Computed values

rhombohedral Ir₆Pt (space group R3̄m) (-0.5% uniaxial strain parallel to [0001]) was studied in PET-OMat-S (machine-learned potential), where its cell volume per atom equals 14.6 Å^3/atom. cubic thallium iodide was studied in DFT (r2SCAN), where its cell volume per atom equals 38.2 Å^3/atom. Experimentally, it has a volume of 36.99 Å³/atom (diffraction). Within r2SCAN+D3(BJ), AlNbAs2Br2 (space group P2/m) is found to have a cell volume per atom of 23.1 Å^3/atom. Within DFT (r2SCAN), cubic LuRu₃C (space group Pm3̄m) (-2.4% isotropic strain within the (110) plane) is found to have a cell volume per atom of 13.4 Å^3/atom. Within DFT-PBE, Re3B (space group Cmcm) (-1% uniaxial strain along [100]) is found to have a cell volume per atom of 12.5 Å^3/atom. In experiments on unstrained Re3B (Cmcm), the volume is 12.21 Å³/atom (diffraction). monoclinic ordered In₀.₂₅Ga₀.₂₅Al₀.₅As₀.₂₅Sb₀.₇₅ (space group Pm) (-2% uniaxial strain parallel to [010]) was studied in DFT-PBEsol, where its cell volume per atom equals 28.4 Å^3/atom. monoclinic ScTaMo₂ (space group P2/m) (-2% isotropic strain within the (001) plane) was studied in DFT-PBE, where its cell volume per atom equals 17.2 Å^3/atom. hexagonal AlBN₂ (space group P6̄m2) was studied in rev-vdW-DF2, where its cell volume per atom equals 12.4 Å^3/atom. Within DFT-PBEsol, tetragonal Pb₂Hg₃Se₅ (space group I4̄m2) is found to have a cell volume per atom of 32.5 Å^3/atom. Within PBE+D3(BJ)+SOC, cubic indium nitride is found to have a cell volume per atom of 16.1 Å^3/atom. As measured, InN (P63mc) has a volume of 15.39 Å³/atom (diffraction). Sc2AlInN4 (space group P2/m) was studied in DFT-PBEsol, where its cell volume per atom equals 10.9 Å^3/atom. Within DFT-PBEsol, cubic potassium hexachlorotantalate(IV) (space group Fm3̄m) (+1% uniaxial strain parallel to [110]) is found to have a cell volume per atom of 25.8 Å^3/atom. Experiment gives unstrained K2TaCl6 (Fm-3m) a volume of 27.72 Å³/atom (293 K, diffraction).